Calculated properties

PBE gives Mg2Si in Fm-3m a ΔH_f of -0.16 eV atom⁻¹. In the lab, it shows a formation enthalpy of -67 kJ/mol. r2SCAN gives Lu5Rh3 in P63/mcm, hexagonal a ΔH_f of -0.79 eV atom⁻¹.